crystal	symmetry	method	cell volume per atom [Å³/atom]	lab value
hexagonal Hf₅ZnSb₃	P6₃/mcm, hexagonal	r²SCAN	20.2	-
TaMn2	P63/mmc	r²SCAN	14.2	volume 13.26 Å³/atom (diffraction)
tetragonal Zr₂Rh₅ZnB₂	P4/mbm, tetragonal	r²SCAN	13.4	-
tetragonal Ba₂Zn₃Ga₅	P4̄m2, tetragonal	r2SCAN+rVV10	21.6	-
monoclinic Y₇GaTa₂₄N₄₈	Cm, monoclinic	r2SCANh	11.3	-
WC-type niobium nitride	-	GGA-PBEsol	10.7	volume 10.44 Å³/atom (diffraction)
orthorhombic calcium pyroantimonate	Imma, orthorhombic	HSE06	12.7	Ca2Sb2O7 (Fd-3m): volume 12.27 Å³/atom (diffraction)
inverse perovskite Er₃InN	-	r²SCAN	21.2	volume 21.25 Å³/atom (diffraction)
tetragonal Ir₂Al₃	I4/mmm, tetragonal	r²SCAN	13.9	-
delafossite copper gallium oxide	-	r2SCANh	10.8	volume 11.32 Å³/atom (diffraction)
monoclinic Rb₂Ge₂O₅	C2/c, monoclinic	HSE06	19.5	-
Hg8Cd3VTe12	P1	r2SCAN+rVV10	34.3	-
WFe₂ Laves phase	-	r²SCAN	12.9	-
orthorhombic YHf₃N	Pmn2₁, orthorhombic	r²SCAN	20.1	-
Li3AsO4	Pmn21	PBE0	10.4	-
triclinic Zn₈Fe₄(NO₄)(PO₄)₇	P1, triclinic	r2SCAN+U	11.9	-
BeO	P42/mnm	r2SCAN+rVV10	7.1	volume 6.97 Å³/atom (diffraction)
monoclinic Zr₃TaN₂	P2₁/m, monoclinic	r²SCAN	15.3	-
orthorhombic perovskite yttrium scandate	-	r2SCAN+U+rVV10	12.2	-
orthorhombic BaIrO₂	Cmcm, orthorhombic	r²SCAN	17.3	-
orthorhombic CeRuRh	Imma, orthorhombic	r²SCAN	17.8	-
orthorhombic BaNb₈O₁₄	Pbam, orthorhombic	r²SCAN	12.5	-
tetragonal HfCd₈Zn₇Si₁₆P₃₂	I4̄, tetragonal	r²SCAN	20.2	-
LaSi	Cmcm	r²SCAN	25.9	LaSi (Pnma): volume 25.16 Å³/atom (diffraction)
cubic Sc₄C₃	I4̄3d, cubic	r2SCANh	13.3	-
monoclinic BiGa₇Se₂₀	Cm, monoclinic	rev-vdW-DF2	25.9	-
rhombohedral Ti₈C₃N₂	R3̄m, rhombohedral	r²SCAN	11.9	-
rhombohedral ordered MgTe₀.₅Se₀.₅	R3m, rhombohedral	r2SCAN+rVV10	29.5	-
trigonal GaGeO₃	P3̄1m, trigonal	r²SCAN	12.4	-
TlPdSe	C2/m	r²SCAN	25.2	-
tetragonal AgZn₂InTe₄	I4̄, tetragonal	HSE06	31.4	-
stannite-type Cu₂ZnSiTe₄	-	r2SCAN+rVV10	26.2	-